AlIn2GaP3Sb [Pm], -0.8% biaxial strain in the (001) plane by DFT-PBEsol => volume 24.5 Å³/atom
Zr5Zn2C3 [R-3m] by PET-MAD-S 1.6 (machine-learned potential) => volume 16.1 Å³/atom
TaVNi6 [Pmm2], +3.6% biaxial strain in the (010) plane by DFT-PBEsol => volume 11.9 Å³/atom
CS2 [Cmce], at p = 1 GPa by DFT (LDA) => volume 20.0 Å³/atom
SnTe [P63/mmc] by r2SCAN-L => volume 33.3 Å³/atom; vs lab value: SnTe (Fm-3m): volume 31.11 Å³/atom (diffraction)
Sn2SiSe3S [Cm], Cm ordering, 33% unlike pairs by hybrid DFT (HSE06) => volume 30.6 Å³/atom
BaRhIrSn2 [I-4m2], +2.4% biaxial strain in the (100) plane by DFT (r2SCAN) => volume 24.9 Å³/atom
Y5OSe4 [I4/m] by r2SCAN+D3(BJ)-ATM => volume 21.7 Å³/atom
BaVSSe2 [Amm2], ferromagnetic order by DFT-PBEsol => volume 23.0 Å³/atom
MgLi2SiS2Se2 [Fmm2] by PET-MAD-S 1.6 (machine-learned potential) => volume 21.6 Å³/atom
GaAl2P3 [Cc], -2% uniaxial strain along [100] by DFT (LDA) => volume 19.9 Å³/atom
Sn3Hg3Se2Te4 [Cm] by DFT-PBEsol => volume 27.3 Å³/atom
Sc2C3N6 [R-3c], at 10 GPa by DFT (r2SCAN) => volume 11.9 Å³/atom
Li2Ba2BiSb [Imma], +1% isotropic strain within the (001) plane by MACE-MPA-0 (machine-learned potential) => volume 32.4 Å³/atom
Sc2CI2 [P-3m1] by HSE06+D3(BJ) => volume 21.9 Å³/atom
Na3AlF6 [I4/mmm], at 20 GPa by DFT (r2SCAN) => volume 11.1 Å³/atom; vs lab value: Na3AlF6 (P21/c) at ambient pressure: volume 11.74 Å³/atom (diffraction)
rock-salt YN [Fm-3m] by hybrid DFT (HSE06) => volume 14.5 Å³/atom; vs lab value: volume 14.65 Å³/atom (diffraction)
Pb7S5Se2 [C2/m], +3% isotropic strain within the (001) plane by PET-MAD-S 1.6 (machine-learned potential) => volume 28.4 Å³/atom
Bi2Se2Te [R3m], +2% isotropic strain within the (0001) plane by GFN1-xTB (tight binding) => volume 27.4 Å³/atom; vs lab value: unstrained Bi2Se2Te (R-3m): volume 29.43 Å³/atom (diffraction)
Cs2PoI6 [Fm-3m], +1.5% isotropic strain within the (110) plane by r2SCAN+D3(BJ) => volume 47.1 Å³/atom; vs lab value: unstrained Cs2PoI6 (Fm-3m): volume 45.52 Å³/atom (diffraction)
rock-salt ZnS [Fm-3m], -2.4% biaxial strain in the (001) plane by BEEF-vdW => volume 16.6 Å³/atom; vs lab value: unstrained ZnS (P63mc): volume 19.81 Å³/atom (diffraction)
C10H12N2 [P2_1/c], at p = 2 GPa by PET-OMat-S+D3(BJ) (machine-learned potential) => volume 7.9 Å³/atom; vs lab value: C10H12N2 (P21/c) at ambient pressure: volume 9.28 Å³/atom (298 K, diffraction)
Fe4Si3Ge5 [C2] by DFT-PBEsol => volume 15.5 Å³/atom
PtS2 [R-3m], at p = 6 GPa by HSE06+D3 => volume 19.4 Å³/atom; vs lab value: PtS2 (P-3m1) at ambient pressure: volume 18.26 Å³/atom (diffraction)
Cd2LaRh [Cmcm], uniaxial strain ε = +2% along [010] by DFT-PBEsol => volume 22.0 Å³/atom
TiMoReS6 [P3m1], at 4 GPa by r2SCAN+rVV10 => volume 17.0 Å³/atom
L12 PuAl3 by DFT (LDA) => volume 18.1 Å³/atom
hexagonal InGaO3 [P6_3/mmc] by DFT-PBEsol => volume 11.5 Å³/atom; vs lab value: volume 11.42 Å³/atom (diffraction)
CeCoSi [P4/nmm] by CHGNet 0.3.0 (machine-learned potential) => volume 18.1 Å³/atom
MgPd3Cu2 [P-3m1] by PET-OMAD-S (machine-learned potential) => volume 13.7 Å³/atom
MgAl2O4 spinel, uniaxial strain ε = -1.5% along [111] by DFT (r2SCAN) => volume 9.3 Å³/atom; vs lab value: unstrained MgAl2O4 (Fd-3m): volume 9.42 Å³/atom (diffraction)
γ-TiAl [P4/mmm], uniaxial strain ε = +2.25% along [110] by DFT-PBEsol => volume 15.9 Å³/atom